DFT results

| Crystal | Space group | Case | Method | Remark | Calculated minimum vertical band gap [eV] | lab value |
|---|---|---|---|---|---|---|
| BaZrN2 | - | (100) film, about 10 Å thick, with Pb for the outermost Ba | sX-LDA | - | 1.911 | - |
| Cd3STe2 | Imm2 | - | HSE06 hybrid DFT | - | 1.365 | - |
| Rb2NaIrCl6 | P-3m1 | (11-20) surface, 14.0 Å film | r2SCAN meta-GGA | - | 2.110 | - |
| SrMg2O3 | Immm, No. 71 | - | HISS+SOC | - | 5.972 | - |
| BeGeN2(010) surface | Pna2_1, No. 33 | d_slab = 8.9 Å | DFT (PBEsol) | - | 2.443 | bulk BeGeN2 (Pmc21): band gap 4.9 eV (powder, diffuse reflectance) |
| AgTeI | C2/m, No. 12 | - | HISS+SOC | - | 1.246 | - |
| Na2ThAs2(10-11) surface | P-3m1, No. 164 | d_slab = 13.7 Å | HISS | - | 0.727 | - |
| ZnHfN2(11-20) surface | P3m1, No. 156 | d_slab = 6.5 Å | HSE06 hybrid DFT | - | 3.071 | - |
| ScTe4(100) surface | P4/mcc, No. 124 | d_slab = 12.6 Å | r²SCAN+SOC | - | 0.765 | - |
| Ag2GeSbS4(110) surface | Pmn2_1, No. 31 | d_slab = 10.3 Å | r²SCAN+D3(BJ)-ATM | - | 1.838 | - |
| Sn4PtS3Se7 | Cm, No. 8 | - | HSE06 hybrid DFT | - | 1.645 | - |
| MgZn2N2 | P-3m1 | (10-11) surface, 10.2 Å film | HSE06 hybrid DFT | - | 1.216 | - |
| ordered Rb0.5K0.5C | Pnma, No. 62 | - | HSE06 hybrid DFT | - | 5.063 | - |
| InGa3Al2N6(100) surface | C2, No. 5 | d_slab = 14.4 Å | DFT-LDA | - | 1.633 | - |
| AgPSe(100) surface | Pnma, No. 62 | d_slab = 6.1 Å | HISS+SOC | doubtful | 0.393 | - |
| IrGeSe | P2_1, No. 4 | - | OFR2 | - | 0.916 | - |
| ordered Hg0.5Zn0.5Se | - | (100)-oriented slab, thickness ≈ 11 Å, indexed as {10-10} in the underlying hexagonal cell | HSE06 hybrid DFT | - | 1.747 | - |
| ZnSi2O5 | Cmcm | (001) surface, 14.6 Å film | HSE06 hybrid DFT | - | 5.034 | - |
| ordered In0.5Al0.5Se(010) surface | P-1, No. 2 | d_slab = 10.1 Å | HSE06 hybrid DFT | - | 2.053 | - |
| PdTl2Br2Cl4(100) surface | I4/mmm, No. 139 | d_slab = 13.9 Å | SG4 | - | 0.832 | - |
| α-dirubidium telluride(010) surface | Pnma, No. 62 | d_slab = 5.5 Å | HISS | - | 2.249 | - |
| In2AlPSb2(100) surface | I-4m2, No. 119 | d_slab = 4.4 Å | r²SCAN+D4 | - | 1.147 | - |
| BaPdTe | - | (110) film, about 11 Å thick (on the ordered crystal's own axes), with Sr for the outermost Ba | HSE06 hybrid DFT | - | 1.127 | - |
| rutile titania(001) surface | P4_2/mnm, No. 136 | d_slab = 5.9 Å | DFT (PBEsol) | - | 2.721 | bulk TiO2 (rutile, P42/mnm): smallest direct gap 3.2 eV |